With r2SCAN+rVV10, we obtain for C18H12N2O2Pt (space group P21/c) an atomic volume of 10 Å^3/atom.
With r2SCAN+rVV10, we obtain for C16H24Cl4CuN2 (space group No. 5) an atomic volume of 10 Å^3/atom. Measurements on it find a volume of 11.23 Å³/atom (293 K, diffraction).
Calculations on VNiPd14 (space group No. 123) with DFT-r2SCAN yield an atomic volume of 15 Å^3/atom.
With r2SCAN+rVV10, we obtain for K4(Se2)(SeH)2 (space group No. 12) an atomic volume of 28 Å^3/atom.
Calculations on Y8CoAg2 (space group No. 8) with DFT-r2SCAN yield an atomic volume of 28 Å^3/atom.
With DFT-r2SCAN, we obtain for TiCu4Zn5 (space group No. 123) an atomic volume of 13 Å^3/atom.
Calculations on Ta2W3 (space group No. 123) with DFT-r2SCAN yield an atomic volume of 17 Å^3/atom.
With DFT-r2SCAN, we obtain for DyTm2N3 (space group No. 164) an atomic volume of 14 Å^3/atom.
Calculations on C18H18N2 (space group No. 2) with r2SCAN+rVV10 yield an atomic volume of 9 Å^3/atom. Measurements on C18H18N2 (P-1) find a volume of 9.76 Å³/atom (200 K, diffraction).
With DFT-r2SCAN, we obtain for Ba5Ge2Si (space group No. 140) an atomic volume of 38 Å^3/atom.
With DFT-r2SCAN, we obtain for VNiPt4 (space group No. 12) an atomic volume of 14 Å^3/atom.
Calculations on Sc3Au9Zn2 (space group No. 71) with DFT-r2SCAN yield an atomic volume of 18 Å^3/atom.